Simulation summary

HSE06, on the structure from r²SCAN+rVV10, of the electrons alone, at long wavelengths run on CsSn2Cl5 (I4/mcm) finished: HSE06-calculated refractive-index anisotropy Δn = 0.227, HSE06 refractive index = 1.925
HSE06, on the structure from r²SCAN, of the electrons alone, at long wavelengths run on Li2Be2SbAs (P-4m2) finished: HSE06-calculated refractive-index anisotropy Δn = 0.004, HSE06 refractive index = 3.218
HSE06, on the structure from r²SCAN, of the electrons alone, at long wavelengths run on BiZn2O2(PO4) (Pnma) finished: HSE06-calculated refractive-index anisotropy Δn = 0.119, HSE06 refractive index = 1.901
HSE06, on the structure from r²SCAN, of the electrons alone, at long wavelengths run on aurous cyanide (AuCN) (R3m) finished: HSE06-calculated refractive-index anisotropy Δn = 0.585, HSE06 refractive index = 1.879
HSE06, on the structure from r²SCAN+rVV10, of the electrons alone, at long wavelengths run on AgAu3S2 (R-3m) finished: HSE06-calculated refractive-index anisotropy Δn = 0.311, HSE06 refractive index = 2.674
HSE06, on the structure from r²SCAN, of the electrons alone, at long wavelengths run on Hg2Nb2O6Se (C2) finished: HSE06-calculated refractive-index anisotropy Δn = 0.058, HSE06 refractive index = 2.413
HSE06, on the structure from r²SCAN, of the electrons alone, at long wavelengths run on ferroelectric LN (R3c) finished: HSE06-calculated refractive-index anisotropy Δn = 0.062, HSE06 refractive index = 2.140; vs measured: size of the birefringence = 0.0898 (single crystal, at 650 nm), refractive index = 2.2 (average index)
HSE06, on the structure from r²SCAN+rVV10, of the electrons alone, at long wavelengths run on SrICl (Pnma) finished: HSE06-calculated refractive-index anisotropy Δn = 0.009, HSE06 refractive index = 1.925
HSE06, on the structure from r²SCAN+rVV10, of the electrons alone, at long wavelengths run on wurtzite indium(III) arsenide finished: HSE06-calculated refractive-index anisotropy Δn = 0.049, HSE06 refractive index = 3.360; vs measured: InAs (F-43m): refractive index = 3.51 (300 K, infrared)
HSE06, on the structure from r²SCAN, of the electrons alone, at long wavelengths run on 3R β-copper thiocyanate finished: HSE06-calculated refractive-index anisotropy Δn = 0.463, HSE06 refractive index = 2.005
HSE06, on the structure from r²SCAN, of the electrons alone, at long wavelengths run on K2Hf(BO3)2 (P-3) finished: HSE06-calculated refractive-index anisotropy Δn = 0.159, HSE06 refractive index = 1.642
HSE06, on the structure from r²SCAN, of the electrons alone, at long wavelengths run on BeSiAs2 (P-4m2) finished: HSE06-calculated refractive-index anisotropy Δn = 0.011, HSE06 refractive index = 3.079
HSE06, on the structure from r²SCAN, of the electrons alone, at long wavelengths run on lead(II) squarate (PbC4O4) (P4/mmm) finished: HSE06-calculated refractive-index anisotropy Δn = 0.507, HSE06 refractive index = 2.002
HSE06, on the structure from r²SCAN+rVV10, of the electrons alone, at long wavelengths run on Na2BrCl5 (C2/m) finished: HSE06-calculated refractive-index anisotropy Δn = 0.816, HSE06 refractive index = 1.793
HSE06, on the structure from r²SCAN, of the electrons alone, at long wavelengths run on NaLi3B4O8 (P1) finished: HSE06-calculated refractive-index anisotropy Δn = 0.137, HSE06 refractive index = 1.527
HSE06, on the structure from r²SCAN, of the electrons alone, at long wavelengths run on calcium thiocyanate (Ca(SCN)2) (Pm) finished: HSE06-calculated refractive-index anisotropy Δn = 0.498, HSE06 refractive index = 1.786
HSE06, on the structure from r²SCAN, of the electrons alone, at long wavelengths run on sodium tetrafluoroantimonate(III) (NaSbF4) (P2/c) finished: HSE06-calculated refractive-index anisotropy Δn = 0.061, HSE06 refractive index = 1.439
HSE06, on the structure from r²SCAN, of the electrons alone, at long wavelengths run on AgSCN (P63mc) finished: HSE06-calculated refractive-index anisotropy Δn = 0.254, HSE06 refractive index = 1.776
HSE06, on the structure from r²SCAN, of the electrons alone, at long wavelengths run on ilmenite NaSbO3 (R-3) finished: HSE06-calculated refractive-index anisotropy Δn = 0.197, HSE06 refractive index = 1.734; vs measured: size of the birefringence = 0.21 (at 589 nm, optically negative, rotary compensator), refractive index = 1.75 (powder, commercial grade, about 95% pure)
HSE06, on the structure from r²SCAN, of the electrons alone, at long wavelengths run on rhombohedral barium cerium oxide (R-3c) finished: HSE06-calculated refractive-index anisotropy Δn = 0.039, HSE06 refractive index = 2.100